{"compound": "orthorhombic PtSi", "system": "-1.2% (001) biaxial strain", "method": "DFT (PBE)", "a-axis lattice constant [Å]": 5.595, "unit-cell parameter b [Å]": 3.590, "c lattice constant [Å]": 6.066, "crystallographic density Dx [g/cm³]": 12.16, "average nearest-neighbour interatomic distance [Å]": 2.438, "minimum distance from Si to its nearest neighbors [Å]": 2.438, "observed": "PtSi (Pnma): a = 5.61, b = 3.6, c = 5.95 Å (powder, X-ray diffraction, on the paper's own axes); unstrained PtSi (orthorhombic, Pnma): density 12.4 g/cm³ (298 K)"}
{"compound": "LaYCo4Au4As4", "space_group": "Pm", "system": "-1% uniaxial strain along [100]", "method": "DFT (PBEsol)", "net magnetic moment μ [μB/atom]": 0.07}
{"compound": "MoSe2", "system": "two-dimensional crystal", "method": "PBE+SOC", "directionally averaged hole effective mass (harmonic mean) [m_0]": 0.601}
{"compound": "stibiocolumbite (SbNbO4)", "system": "-1% (001) biaxial strain", "method": "DFT (PBEsol)", "strain-induced change in total energy [meV atom⁻¹]": 1.406, "average of the two in-plane principal stresses (tension taken as positive) [GPa]": -1.663}